- rhombohedral Cu2 Ir1 Sc4 Zn1 [R-3m, rhombohedral]: r²SCAN+SOC density of states within about 0.2 eV of the Fermi level 0.628 states/eV per atom
- BN [R3m]: DFT (r2SCAN) volume 5.9 Å³/atom; vs experiment: BN (F-43m): volume = 5.91 Å³/atom (diffraction)
- rhombohedral B7 N5 P2 [R3m, rhombohedral], biaxial ε∥ = +1.5%, (11-20) plane: DFT (PBEsol) density of states within about 0.4 eV of the Fermi level 0.074 states/eV per atom, energy relative to the unstrained cell 7.042 meV/atom, mean in-plane stress, positive in tension 10.07 GPa
- rhombohedral Ni1 Ru1 Si3 Ta1 [R3m, rhombohedral]: DFT (PBEsol) formation energy -0.39 eV/atom
- cubic Ni3 Pb1 [Pm-3m, cubic]: PBEsol+DMFT largest lasting moment of a d shell in the paramagnet 0.102 μB, largest instantaneous moment of a d shell 0.985 μB, mass enhancement of the quasiparticles 1.736
- orthorhombic Pd1 Pt1 V1 [Fddd, orthorhombic]: PET-OMat-S (machine-learned potential) volume 14.6 Å³/atom
- monoclinic Cu2 Ga2 S5 Zn1 [Cm, monoclinic]: MACE-MPA-0+D3(BJ) (machine-learned potential) (remark: without LO-TO splitting) highest zone-center phonon frequency 371 cm-1
- orthorhombic Pb3 S1 Se1 Sn1 Te2 [Pmm2, orthorhombic], Pmm2 atomic arrangement with 62% mixed pairs: r²SCAN50 theoretical band gap 2.17 eV
- monoclinic Gd2Si2O7 (gadolinium disilicate) [C2/m, monoclinic]: HSE12 net magnetic moment 1.27 μB/atom
- monoclinic Bi1 C3 N6 Y1 [Cm, monoclinic]: LAK onset of strong absorption (10 per μm) 3.048 eV, reflectance at 589 nm 18.91 %, refractive index at 589 nm 2.539, extinction coefficient at 589 nm 0.000, refractive index at 193 nm 1.990, extinction coefficient at 193 nm 1.187
- rhombohedral Fe3 Mn1 Si4 [R3, rhombohedral]: TM (remark: doubtful: it includes the strain energy of another functional's geometry) formation energy -0.63 eV/atom
- trigonal O2 P1 Ti3 [P-3m1, trigonal]: hybrid DFT (HSE06) volume 11.3 Å³/atom
- LaH2I [R-3m]: HSE06+D3(BJ) theoretical smallest direct gap 3.438 eV, hole mass (harmonic mean over directions) 0.893 m_e
- monoclinic Cr2 Ta1 Ti4 W2 [C2/m, monoclinic]: DFT (r2SCAN) mean distance from the Cr site to its 14 nearest neighbours 2.869 Å
- hexagonal C1 In2 N2 O2 [P63/mmc, hexagonal]: BLYP (remark: doubtful) hole mass (harmonic mean over directions) 1.488 m_e
- rhombohedral Bi1 Cs6 Sb1 Se6 [R3m, rhombohedral]: DFT (PBEsol) transverse speed of sound in a polycrystal 1.063 km/s, elastic Debye temperature 103.6 K
- A15 Nb3Si [Pm-3n, cubic], +2.4% (111) biaxial strain, out-of-plane dimension fixed: DFT (PBEsol) reflectance at 589 nm 57.56 %, refractive index at 589 nm 3.570, extinction coefficient at 589 nm 3.572, refractive index at 193 nm 1.938, extinction coefficient at 193 nm 2.579
- orthorhombic Mo3 Re1 S8 [Imm2, orthorhombic]: GFN1-xTB (tight binding) density of states within about 0.4 eV of the Fermi level 0.236 states/eV per atom
- AuCu2Li [I-4m2]: hybrid DFT (HSE06) theoretical band gap 0.00 eV
- rhombohedral Cr1 F6 In1 [R-3, rhombohedral]: RS-DDH theoretical band gap 7.27 eV
- tetragonal Co3 Ni5 [P4/mmm, tetragonal]: PET-OMat-S (machine-learned potential) lowest optical phonon at the zone centre (negative if imaginary) 85.81 cm⁻¹
- MoPdPt [Cmmm]: DFT (PBEsol) elastic Debye temperature 382.0 K
- tetragonal Fe1 Ir1 Ni6 [P4/mmm, tetragonal]: PET-OMat-S (machine-learned potential) formation energy -0.01 eV/atom
- NiAs-type magnesium telluride: DFT (PBEsol) volume 25.8 Å³/atom; vs experiment: MgTe (P63mc): volume = 33.00 Å³/atom (diffraction)